Computed values

crystal & symmetry & system & measured & method & remark & result \\
\hline
GeSb$_{2}$S$_{4}$ & - & sheet, bilayer, parallel stacking, S above subsurface S & - & rev-vdW-DF2 & - & density of states within about 0.2 eV of the Fermi level 0.124 states/eV per atom; binding energy of the two layers 0.328 J/m² \\
CsNaTe & P4/nmm, No. 129 & - & - & PBE+D3(BJ) & - & mean electronic relative permittivity 4.399; long-wavelength refractive index (mean over directions) 2.098 \\
PdFePtNi & Pmmm & - & - & PBE & - & net moment 1.14 μB per atom \\
Co$_{2}$NiPtGe$_{2}$Si$_{2}$ & P4mm, No. 99 & superlattice with 2/2 periodicity & - & PET-OMat-S (machine-learned potential) & - & elastic constant C44 86.58 GPa; Poisson's ratio (Hill average) 0.350 \\
PdRuCo8 & P2/c & 2 + 2 superlattice & - & PBEsol & - & volume 11.2 Å³ per atom \\
HfTaNbC$_{3}$ & P3m1, No. 156 & - & - & PET-OMat-S (machine-learned potential) & - & volume 11.7 Å³ per atom \\
FeMnB2 & Pmn21 & - & - & RPBE & - & density of states within about 0.4 eV of the Fermi level 0.563 states/eV per atom; spin polarisation near the Fermi level -41.40 %; largest spin moment on one atom 1.773 μB \\
MnP-type NiGe & - & - & volume = 13.40 Å³/atom (diffraction) & PBE & - & volume 13.7 Å³ per atom \\
Ta2MoWCN & Pm & 1 + 1 superlattice & - & PBEsol & - & energy of formation -0.52 eV per atom \\
h-ScN & P63/mmc & - & ScN (Fm-3m): formation enthalpy = -284.5 kJ/mol (single crystal, 298 K) & PET-OMAD-S (machine-learned potential) & - & energy of formation -1.97 eV per atom \\
K2TeCl6 & Fm-3m & - & volume = 28.96 Å³/atom (diffraction) & r2SCAN & - & volume 29.0 Å³ per atom \\
InGaSeTe & - & sheet, two layers, parallel, Se over a hollow & - & LDA & doubtful & ionization potential 4.80 eV \\